Compound  Space group  System  Functional  Theoretical bandgap [eV]  expt.
PdN2O6  P21/c  -  hybrid DFT (HSE06)  3.5  -
HfMo2Ga2  -  (100) film, about 10 Å thick (on the ordered crystal's own axes)  hybrid DFT (HSE06)  0.0  -
BaNiGe2 (11-20)  R-3m  8.1 Å thick  hybrid DFT (HSE06)  0.0  -
SbAsTe3  C2/m  2D form, 1-layer  HSE03  0.6  -
LiPbTeF  P4/nmm  -  HSE12  2.0  -
TiRh5Ga4 (110)  P4/mmm  8.3 Å thick  hybrid DFT (HSE06)  0.0  -
HfNb2WN4 (11-20)  P-6m2  5.9 Å thick  DFT-PBEsol  0.0  -
Ta5Nb2Co6 (10-11)  R-3m  12.6 Å thick  hybrid DFT (HSE06)  0.0  -
SrBi2S6  P-31m  -  HSE12  1.0  -
LaGa2Ge2 (11-20)  P-3m1  4.4 Å thick  hybrid DFT (HSE06)  0.0  -
Y2Pt2Sn  P4/mbm  -  hybrid DFT (HSE06)  0.0  -
Fe3Co2 (001)  I4/mmm  14.1 Å thick  hybrid DFT (HSE06)  0.0  -
ordered In0.5Ga0.5AlO3  C2/c  -  hybrid DFT (HSE06)  3.6  -
LuPb2 (101)  I4/mmm  10.9 Å thick  hybrid DFT (HSE06)  0.0  -
ordered Rb0.2Na0.8I (010)  C2/m  9.3 Å thick  DFT (LDA)  3.3  -
IrRh3Cu3 (0001)  P63/m  10.8 Å thick  optB88-vdW  0.0  -
BaGa (11-20)  P63/mmc  14.0 Å thick  DFT-PBEsol  0.0  -
Nb3WMo2  Imma  -  hybrid DFT (HSE06)  0.0  -
IrIn (100)  C2/m  12.0 Å thick  DFT (LDA)  0.0  -
chromium monogermanide (CrGe)  P6/mmm  -  HISS  0.0  -
PdBiAs (001)  P213  6.3 Å thick  hybrid DFT (HSE06)  0.0  -
PdAu2Sn2Sb2 (110)  C2/m  11.8 Å thick  AM05  0.0  -
aluminium thiophosphate (AlPS4)  C2/m  2D form, number of layers: 3  HLE16  2.6  -
PdNi2Sn4  R-3m  (0001) surface, 8.9 Å film  HISS  0.0  -
RaI3Br  P1  -  hybrid DFT (HSE06)  2.6  -
cadmium monoxide (CdO)  P63/mmc  (0001) surface plane, 9.5 Å thick  hybrid DFT (HSE06)  1.6  bulk CdO (Fm-3m): band gap = 0.8 eV
Tl2MnCl2Br4 (101)  I4/mmm  17.1 Å thick  HISS  1.3  -
orthorhombic TlO4Cl  Pnma  (001) surface, 11.2 Å film  r²SCAN+rVV10  5.4  -
Mg2Co3Ga  -  (10-10)-cut slab, about 8 Å thick, orientation given in the ordered crystal's axes, with iron in place of the outermost cobalt  DFT (r2SCAN)  0.0  -
CdMg3S3Se  Amm2  -  optB88-vdW  2.1  -
CaLaAgSe3  P21/m  -  hybrid DFT (HSE06)  1.6  -
Mg2La2N2SO  Pm  -  hybrid DFT (HSE06)  1.6  -